In the lab, GaBO3 (R-3c) shows a volume of 8.53 Å³/atom (100 K, diffraction). When calcite-type gallium borate is calculated with GGA-PBEsol, the atomic volume is 8.6 Å³ per atom.
Experiment gives LaP (Fm-3m) a volume of 27.18 Å³/atom (diffraction). When rock-salt lanthanum phosphide (Fm-3m) is calculated with GGA-PBE, the atomic volume is 27.9 Å³ per atom.
When Al<sub>2</sub>Cu<sub>3</sub>Ag<sub>3</sub> (R-3m) is calculated with GGA-PBEsol, the atomic volume is 14.2 Å³ per atom.
When LuSe (Fm-3m) is measured, the volume is 21.67 Å³/atom (diffraction). We ran PET-OMat-S (machine-learned potential) on rock-salt lutetium monoselenide and found that its atomic volume is 22.4 Å³ per atom.
Measurements on unstrained ScN (Fm-3m) find a volume of 10.94 Å³/atom (diffraction). We ran GGA-PBE on rock-salt scandium nitride (ε<sub>biax</sub> = -3% in the (001) plane) and found that its atomic volume is 10.9 Å³ per atom.
When NbTaTi<sub>2</sub>Si<sub>2</sub>Ge<sub>2</sub> (Pmm2) (ε<sub>biax</sub> = -1% in the (010) plane) is calculated with PET-OMAD-S (machine-learned potential), the atomic volume is 15.3 Å³ per atom.
When SnSiO4 (I41md) is calculated with SevenNet-l3i5 (machine-learned potential), the atomic volume is 10.3 Å³ per atom.
We ran DFT-LDA on Ti<sub>2</sub>HfPb<sub>3</sub>O<sub>9</sub> (Pmm2) and found that its atomic volume is 12.7 Å³ per atom.
Experimentally, TaN (P-6m2) has a volume of 10.78 Å³/atom (diffraction). We ran SCAN on θ-tantalum nitride (P-6m2) and found that its atomic volume is 10.7 Å³ per atom.
When W<sub>5</sub>Ge<sub>3</sub> (P6<sub>3</sub>/mcm) (ε<sub>biax</sub> = +0.75% in the (0001) plane) is calculated with GGA-PBEsol, the atomic volume is 15.2 Å³ per atom.
When NiPtCo<sub>2</sub>Ge<sub>8</sub> (C2/m) (ε<sub>biax</sub> = +1.6% in the (001) plane) is calculated with GGA-PBEsol, the atomic volume is 15.7 Å³ per atom.
We ran r²SCAN on TiVGe2 (Pmm2) and found that its atomic volume is 15.1 Å³ per atom.
We ran MACE-MPA-0 (machine-learned potential) on Ni<sub>2</sub>PdPt<sub>3</sub>Co<sub>2</sub> (Pmm2) and found that its atomic volume is 13.5 Å³ per atom.
When AuAg2Sn3 (Fmm2) (-3% uniaxial strain along [100]) is calculated with PBE+D3(BJ), the atomic volume is 21.5 Å³ per atom.
In experiments on CdTe (F-43m), the volume is 34.01 Å³/atom (diffraction). We ran GGA-PBE on cadmium telluride (I4/mmm) and found that its atomic volume is 28.7 Å³ per atom.
When Al<sub>5</sub>GaAs<sub>6</sub> (Pmm2) is calculated with PET-OMat-S+D3(BJ) (machine-learned potential), the atomic volume is 22.8 Å³ per atom.
When Sn2SSe3 (P-3m1) (-0.5% biaxial strain in the (0001) plane) is calculated with PBE+D3, the atomic volume is 25.8 Å³ per atom.
When PdPtGe2 (P4mm) (started as P4mm) is calculated with GGA-PBE, the atomic volume is 16.5 Å³ per atom.
When Ga2PAs (Cm) is calculated with GGA-PBE, the atomic volume is 22.2 Å³ per atom.
When InAl<sub>3</sub> (I4/mmm) (ε<sub>biax</sub> = -1% in the (001) plane) is calculated with PET-OMat-S (machine-learned potential), the atomic volume is 19.1 Å³ per atom.
We ran GGA-PBE on Ga<sub>3</sub>As<sub>2</sub>Sb (P3m1) and found that its atomic volume is 25.9 Å³ per atom.
We ran SevenNet-0 (machine-learned potential) on SnWO5 (I4mm) (at 15 GPa) and found that its atomic volume is 16.1 Å³ per atom.
As measured, K3Bi (P63/mmc) has a volume of 45.17 Å³/atom (diffraction). When cubic potassium bismuthide (Fm-3m) is calculated with DFT-LDA, the atomic volume is 35.7 Å³ per atom.
When GeBi<sub>3</sub>SbTe<sub>7</sub> (P3m1) (ε<sub>biax</sub> = -1.2% in the (0001) plane) is calculated with rev-vdW-DF2, the atomic volume is 32.6 Å³ per atom.